DFT results

r2SCAN+SOC predicts that the (100) surface of AuSn5Sb4 (I4/mmm) (8.5 Å film) has a computed bandgap energy of 0.00 eV.

r2SCAN+D3(BJ) gives monoclinic ZrTiS2Se2 (P2/m) (remark: doubtful: the gap is so narrow that the bands may be crossed or inverted) a computed bandgap energy of 0.03 eV.

HSE06 hybrid DFT gives the (100) surface of SrNi2P2 (I4/mmm) (3.9 Å film) a computed bandgap energy of 0.49 eV. Experimentally, bulk SrNi2P2 (Immm) has a band gap of 0 eV (a metal, no gap).

HSE06@PBE gives Al5NP4 (Imm2) a computed bandgap energy of 1.29 eV.

HSE06+D3(BJ) predicts that monoclinic MoReS3Se (Cm) has a computed bandgap energy of 0.00 eV.

GGA-PBEsol gives Cd8O2Se5S (P1) a computed bandgap energy of 0.22 eV.

HSE03 gives the (110) face of tetragonal Mg4AgIn5 (P4/mmm) (4.5 Å thin film) a computed bandgap energy of 0.00 eV.

HSE06 hybrid DFT gives monoclinic Ag2Cr2SnS6 (C2/m) a computed bandgap energy of 1.92 eV.

SCAN gives the (010) face of monoclinic Bi4S5Se (C2/m) (4.0 Å thin film) a computed bandgap energy of 1.50 eV.

HSE06 hybrid DFT predicts that triclinic Ir4Rh6Ni3Pt (P1) has a computed bandgap energy of 0.00 eV.

HSE06 hybrid DFT predicts that triclinic InGa3Al4Sb7As (P1) has a computed bandgap energy of 0.78 eV.

DFT-LDA gives the (010) face of monoclinic Cd2OS (Cm) (7.7 Å thin film) a computed bandgap energy of 1.03 eV.

HSE12 gives tetragonal Fe5AlSi4 (P4/mmm) a computed bandgap energy of 0.00 eV.

HSE06 hybrid DFT predicts that Ti4TaAl5 (P4/mmm) has a computed bandgap energy of 0.00 eV.

HSE06 hybrid DFT gives a (001)-oriented slab of Ni3GeSi2 (film thickness ca. 8 Å, Miller indices {101} in the underlying tetragonal lattice, Co substitution at the outermost Ni positions) a computed bandgap energy of 0.00 eV.

mBEEF predicts that a (10-10) film of Sc3NiAl3Si2 (about 11 Å thick (on the ordered crystal's own axes), with Y for the outermost Sc) has a computed bandgap energy of 0.00 eV.

HSE06 hybrid DFT predicts that the (110) face of orthorhombic Ag2O3 (Fdd2) (16.2 Å thin film) has a computed bandgap energy of 0.90 eV.

HSE06 hybrid DFT predicts that the (100) face of tetragonal Pd3Sn (I4/mmm) (4.1 Å thin film) has a computed bandgap energy of 0.00 eV.

PBE0 gives CaMgP2Te6 (R3) a computed bandgap energy of 2.73 eV.

PBEsol+DMFT predicts that orthorhombic In2MnTeO8 (Cmmm) has a computed bandgap energy of 1.70 eV.

PBEsol+D3 predicts that trigonal Al2InSi3C3N3 (P31m) has a computed bandgap energy of 2.91 eV.

HSE06 hybrid DFT predicts that tetragonal AgAuIn4 (I422) has a computed bandgap energy of 0.00 eV.

GGA-PBEsol gives the (010) surface of C54 TiGe2 (Fddd) (4.3 Å film) a computed bandgap energy of 0.00 eV. Experimentally, bulk TiGe2 (Fddd) has a band gap of 0 eV (metallic, no gap).

GGA-PBEsol gives tetragonal Sc4BiTe2Se (I4/mmm) a computed bandgap energy of 0.00 eV.

r2SCAN meta-GGA gives the (010) face of orthorhombic CsCNSe (Pnma) (15.9 Å thin film) a computed bandgap energy of 4.24 eV.

BLYP+D3(BJ) predicts that monoclinic CaAs2 (P21/m) has a computed bandgap energy of 0.00 eV.

GGA-PBEsol predicts that the (010) face of monoclinic Ba6IrO2 (C2/m) (4.4 Å thin film) has a computed bandgap energy of 0.00 eV.

HSE06 hybrid DFT gives tetragonal La2IrRhB2N2 (P-4m2) a computed bandgap energy of 0.00 eV.

HSE06 hybrid DFT gives the (100) face of orthorhombic InTaO4 (Cmmm) (16.9 Å thin film) a computed bandgap energy of 1.98 eV.

WC gives the (010) face of monoclinic Mg5CdS6 (C2/m) (5.5 Å thin film) a computed bandgap energy of 0.23 eV.

HSEsol predicts that the (110) face of tetragonal TiTaCo2 (P4/mmm) (4.0 Å thin film) has a computed bandgap energy of 0.00 eV.

HSE06 hybrid DFT predicts that the (110) face of tetragonal Y4Ag3Zn (P4/mmm) (5.0 Å thin film) has a computed bandgap energy of 0.00 eV.